DFT results

compound & symmetry & theory & result & measured \\
\hline
CuVP$_{2}$O$_{8}$ & P2$_{1}$/m, no. 11 & r²SCAN+U & I$_{IR}$ of the most intense line 2530 km/mol per formula unit; total IR intensity per unit volume 97.68 km/mol per Å³; strength of the most intense infrared absorption line normalised to the summed strength of all lines 19 %; highest zone-centre vibrational wavenumber excluding the longitudinal-optical (LO) shift 1227 cm⁻¹ & - \\
rock-salt lead polonide & - & r2SCAN meta-GGA & I$_{IR}$ of the most intense line 1247 km/mol per formula unit; total IR intensity per unit volume 16.84 km/mol per Å³; strength of the most intense infrared absorption line normalised to the summed strength of all lines 100 % & - \\
cadmium selenide (CdSe) & P3$_{2}$21, no. 154 & r²SCAN+D3 & I$_{IR}$ of the most intense line 113 km/mol per formula unit; total IR intensity per unit volume 9.04 km/mol per Å³; strength of the most intense infrared absorption line normalised to the summed strength of all lines 26 %; highest zone-centre vibrational wavenumber excluding the longitudinal-optical (LO) shift 203 cm⁻¹ & - \\
orthorhombic yttrium cobaltite & - & r2SCAN meta-GGA & I$_{IR}$ of the most intense line 555 km/mol per formula unit; total IR intensity per unit volume 70.36 km/mol per Å³; strength of the most intense infrared absorption line normalised to the summed strength of all lines 15 %; highest zone-centre vibrational wavenumber excluding the longitudinal-optical (LO) shift 652 cm⁻¹ & - \\
MnTb$_{2}$Se$_{4}$ & Fd-3m, no. 227 & r2SCAN meta-GGA & I$_{IR}$ of the most intense line 1005 km/mol per formula unit; total IR intensity per unit volume 9.50 km/mol per Å³; strength of the most intense infrared absorption line normalised to the summed strength of all lines 54 %; highest zone-centre vibrational wavenumber excluding the longitudinal-optical (LO) shift 201 cm⁻¹ & - \\
CuGdKO$_{3}$ & Immm, no. 71 & r²SCAN+U & I$_{IR}$ of the most intense line 1101 km/mol per formula unit; total IR intensity per unit volume 38.35 km/mol per Å³; strength of the most intense infrared absorption line normalised to the summed strength of all lines 33 %; highest zone-centre vibrational wavenumber excluding the longitudinal-optical (LO) shift 590 cm⁻¹ & - \\
perovskite KZnF3 & Pm-3m & r2SCAN meta-GGA & I$_{IR}$ of the most intense line 486 km/mol per formula unit; total IR intensity per unit volume 15.53 km/mol per Å³; strength of the most intense infrared absorption line normalised to the summed strength of all lines 47 %; highest zone-centre vibrational wavenumber excluding the longitudinal-optical (LO) shift 425 cm⁻¹ & highest zone-centre phonon = 408.1 cm⁻¹ (single crystal, infrared reflectivity at room temperature) \\
ScBiO$_{4}$ & P2/c, no. 13 & r²SCAN+rVV10 & I$_{IR}$ of the most intense line 1067 km/mol per formula unit; total IR intensity per unit volume 82.11 km/mol per Å³; strength of the most intense infrared absorption line normalised to the summed strength of all lines 17 %; highest zone-centre vibrational wavenumber excluding the longitudinal-optical (LO) shift 679 cm⁻¹ & - \\